Calculated properties

When Mo4Se5Te3 (Pm) (-1% biaxial strain in the (001) plane) is calculated with PBE+D3(BJ) (remark: without LO-TO splitting), the highest zone-center phonon is 333 cm⁻¹. We ran DFT (LDA) on TaAsCl (P-3m1) (remark: doubtful: it includes the strain energy of another functional's geometry) and found that its energy relative to the P-6m2 order with 33% unlike pairs is -9.539 meV/atom. We ran DFT-PBE on TiCoNiSi6 (P3m1) (+2% uniaxial strain along [1-100], other dimensions held) and found that its calculated band gap is 0.0 eV. We ran DFT-PBEsol on GeSiN2O (P2_1) (+0.75% biaxial strain in the (100) plane) and found that its electron effective mass is 0.42 electron masses. We ran DFT (r2SCAN) on CsCl-type TiAu and found that its magnetic moment is 0.6 μB per atom. We ran PET-MAD-S 1.6 (machine-learned potential) on ruthenium dioxide (P4_2/mnm) and found that its volume is 10 Å³ per atom. When it is measured, the volume is 10.46 Å³/atom (diffraction). When LiAgS2 (Pnnm) is calculated with DFT (LDA) (remark: doubtful: the gap is so narrow that the bands may be inverted), the electron effective mass is 0.45 electron masses. We ran r2SCAN+D3(BJ) on rutile magnesium fluoride (P4_2/mnm) (-1.2% biaxial strain in the (001) plane) (remark: without LO-TO splitting) and found that its highest zone-center phonon is 541 cm⁻¹. When unstrained MgF2 (P42/mnm) is measured, the highest zone-centre phonon is 515 cm⁻¹ (polarized Raman scattering at room temperature). When InGa3Te4 (P3m1) is calculated with PBE+D3(BJ), the formation energy is -0.3 eV per atom. When Y4As2S3 (P-6m2) is calculated with DFT (LDA), the formation energy is -1.8 eV per atom. When CoPd (R-3m) (+0.75% uniaxial strain along [0001]) is calculated with revTPSS, the calculated band gap is 0.0 eV. Experiment gives unstrained Pd0.5Co0.5 (alloy) a band gap of 0 eV (metallic, no gap). When MgRuP2 (R3m) is calculated with PET-MAD-S 1.6 (machine-learned potential), the elastic constant C11 is 114.8 GPa, the elastic constant C12 is 106.5 GPa, the elastic constant C13 is 53.86 GPa, the elastic constant C33 is 153.4 GPa and the elastic constant C44 is 1.89 GPa.